Computed values

r2SCAN+rVV10 run on MgSb₂SiTe₆ (No. 166) finished: theoretical band gap Eg = 0.0 eV
r²SCAN run on K₃Mg₂Mn₄Zn₆P₉ (No. 12) finished: theoretical band gap Eg = 0.5 eV
DD-RSH-CAM run on alpha-dicalcium silicate (No. 164) finished: theoretical band gap Eg = 7.8 eV
r2SCAN+rVV10 run on Cr₂RuS₅ (No. 31) finished: theoretical band gap Eg = 0.0 eV
HSE06 run on TcBO4 (I41/amd) finished: theoretical band gap Eg = 0.9 eV
HSE06+D3 run on PdCrSe3 (P-31m) finished: theoretical band gap Eg = 0.0 eV
r2SCAN+rVV10 run on ZnSnS (Pmm2), no spin finished: theoretical band gap Eg = 0.0 eV
DD-r2SCANH with spin-orbit coupling run on BiNbO₄ (bismuth niobate) (No. 173) finished: theoretical band gap Eg = 5.4 eV [expt.: BiNbO4 (Pnna): band gap 3.08 eV (powder, diffuse reflectance)]